Formula, Symmetry, System, Method, Remark, Result, experimental value
TiNbB2, "Amm2, orthorhombic", -, isotropic Eliashberg theory in PBEsol, -, T_c (isotropic Migdal–Eliashberg) 0.0 K, -
HfCu4Ag, "F-43m, cubic", -, isotropic Eliashberg theory in r2SCAN, -, T_c (isotropic Migdal–Eliashberg) 0.4 K, -
CaRh2, Fd-3m, -, isotropic Eliashberg theory in PBEsol, -, T_c (isotropic Migdal–Eliashberg) 15.6 K, "superconducting temperature = 5.13 K (by magnetisation, resistivity and heat capacity)"
Tc2Si, I4/mmm, -, isotropic Eliashberg theory in PBEsol, -, T_c (isotropic Migdal–Eliashberg) 0.8 K, -
Nd3B2N3, "Cmmm, orthorhombic", -, isotropic Eliashberg theory in r2SCAN, -, T_c (isotropic Migdal–Eliashberg) 9.4 K, -
V2BC, Cmcm, -, isotropic Eliashberg theory in r2SCAN, -, T_c (isotropic Migdal–Eliashberg) 5.4 K, -
LiBa4Ag3, "Pmm2, orthorhombic", -, isotropic Eliashberg theory in r2SCAN, -, T_c (isotropic Migdal–Eliashberg) 0.0 K, -
CsSrHg4, "P6/mmm, hexagonal", -, isotropic Eliashberg theory in r2SCAN, -, T_c (isotropic Migdal–Eliashberg) 0.7 K, -
Ti4SiN2, "Cmcm, orthorhombic", -, isotropic Eliashberg theory in r2SCAN, -, T_c (isotropic Migdal–Eliashberg) 0.6 K, -
BaAgIn4, "Cmcm, orthorhombic", -, isotropic Eliashberg theory in r2SCAN, -, T_c (isotropic Migdal–Eliashberg) 1.0 K, -
Hf3InC2, "P63/mmc, hexagonal", -, isotropic Eliashberg theory in r2SCAN, -, T_c (isotropic Migdal–Eliashberg) 0.0 K, -
HfZr3N4, "P-6m2, hexagonal", spin-orbit: if heavy, "Eliashberg theory (on r2SCAN's linear response, with PBEsol's spin-orbit correction)", -, "T_c (isotropic Migdal–Eliashberg) 0.0 K; superconducting transition temperature from anisotropic Eliashberg theory in r2SCAN, including any correction for spin-orbit coupling 0.0 K; electron-phonon coupling constant 0.24; r2SCAN logarithmically averaged phonon energy ħω_log, with the spin-orbit coupling correction if any 31.4 meV; Sommerfeld coefficient γ (r2SCAN, SOC-corrected where applicable) 2.95 mJ/(mol K²); λ × mean-squared phonon energy from r2SCAN (SOC correction included, if any) 413 meV²", -
Ta8Ru, "R-3, rhombohedral", spin-orbit: if heavy, "Eliashberg theory (on r2SCAN's linear response, with PBEsol's spin-orbit correction)", -, "T_c (isotropic Migdal–Eliashberg) 2.8 K; superconducting transition temperature from anisotropic Eliashberg theory in r2SCAN, including any correction for spin-orbit coupling 2.9 K; electron-phonon coupling constant 0.63; r2SCAN logarithmically averaged phonon energy ħω_log, with the spin-orbit coupling correction if any 13.8 meV; Sommerfeld coefficient γ (r2SCAN, SOC-corrected where applicable) 34.11 mJ/(mol K²); London magnetic penetration depth of the defect-free crystal (r2SCAN plus any SOC correction) 50 nm", -
Nb5Ga, Cmmm, -, isotropic Eliashberg theory in r2SCAN, -, T_c (isotropic Migdal–Eliashberg) 6.2 K, -
Zr3SiC2, P63/mmc, -, isotropic Eliashberg theory in r2SCAN, -, T_c (isotropic Migdal–Eliashberg) 1.9 K, -
Hf2CS MAX phase, -, -, isotropic Eliashberg theory in r2SCAN, -, T_c (isotropic Migdal–Eliashberg) 0.0 K, -
AsTe, Fm-3m, -, isotropic Eliashberg theory in PBEsol, -, T_c (isotropic Migdal–Eliashberg) 6.3 K, -
SnAsTe3, "R3m, rhombohedral", -, isotropic Eliashberg theory in PBEsol, relaxed again to a c axis 7% shorter than its try's, T_c (isotropic Migdal–Eliashberg) 2.3 K, -
Hf2AlGe3, "Amm2, orthorhombic", spin-orbit: if heavy, "Eliashberg theory (on r2SCAN's linear response, with PBEsol's spin-orbit correction)", -, "T_c (isotropic Migdal–Eliashberg) 0.0 K; superconducting transition temperature from anisotropic Eliashberg theory in r2SCAN, including any correction for spin-orbit coupling 0.0 K; electron-phonon coupling constant 0.29; r2SCAN logarithmically averaged phonon energy ħω_log, with the spin-orbit coupling correction if any 16.8 meV; Sommerfeld coefficient γ (r2SCAN, SOC-corrected where applicable) 4.78 mJ/(mol K²); λ × mean-squared phonon energy from r2SCAN (SOC correction included, if any) 119 meV²", -
Sr8AgN4, "R-3m, rhombohedral", -, isotropic Eliashberg theory in r2SCAN, -, T_c (isotropic Migdal–Eliashberg) 0.0 K, -
CaHgIn2, "I4/mmm, tetragonal", -, isotropic Eliashberg theory in r2SCAN, -, T_c (isotropic Migdal–Eliashberg) 1.7 K, -
NiPdSi2, P21/m, -, isotropic Eliashberg theory in r2SCAN, -, T_c (isotropic Migdal–Eliashberg) 0.0 K, -
Ca2Er3Te6, C2/m, -, isotropic Eliashberg theory in r2SCAN, -, T_c (isotropic Migdal–Eliashberg) 0.0 K, -
Nb2VC2, "C2/m, monoclinic", -, isotropic Eliashberg theory in r2SCAN, -, T_c (isotropic Migdal–Eliashberg) 0.3 K, -
Nb2S, P4/nmm, spin-orbit: if heavy, isotropic Eliashberg theory in r2SCAN, -, T_c (isotropic Migdal–Eliashberg) 8.0 K, -
Na2Pd6P, "Fm-3m, cubic", -, isotropic Eliashberg theory in r2SCAN, -, T_c (isotropic Migdal–Eliashberg) 0.0 K, -
MgSc2S3, "P-3m1, trigonal", -, isotropic Eliashberg theory in r2SCAN, -, T_c (isotropic Migdal–Eliashberg) 2.5 K, -
211 MAX phase Zr2AlC, -, -, isotropic Eliashberg theory in r2SCAN, -, T_c (isotropic Migdal–Eliashberg) 0.0 K, -
Sc2BiTe, "Pbcm, orthorhombic", -, isotropic Eliashberg theory in r2SCAN, -, T_c (isotropic Migdal–Eliashberg) 0.0 K, -
PdAu2Pb2, "R-3m, rhombohedral", spin-orbit: if heavy, "Eliashberg theory (on r2SCAN's linear response, with PBEsol's spin-orbit correction)", -, "T_c (isotropic Migdal–Eliashberg) 1.3 K; superconducting transition temperature from anisotropic Eliashberg theory in r2SCAN, including any correction for spin-orbit coupling 1.3 K; electron-phonon coupling constant 0.66; r2SCAN logarithmically averaged phonon energy ħω_log, with the spin-orbit coupling correction if any 5.6 meV; Sommerfeld coefficient γ (r2SCAN, SOC-corrected where applicable) 8.48 mJ/(mol K²); London magnetic penetration depth of the defect-free crystal (r2SCAN plus any SOC correction) 38 nm", -
Y2PdGa, "P21/m, monoclinic", -, isotropic Eliashberg theory in r2SCAN, -, T_c (isotropic Migdal–Eliashberg) 0.2 K, -
Zr5N4, "I4/m, tetragonal", -, isotropic Eliashberg theory in r2SCAN, -, T_c (isotropic Migdal–Eliashberg) 11.7 K, -